How well do first-principles methods describe C8H20N2O9 (C2/c)?

### Volume
| source | value | notes |
|---|---|---|
| r2SCAN+rVV10 | 8.71 Å³/atom | calculated |
| expt. | 9.10 Å³/atom | 86 K, diffraction |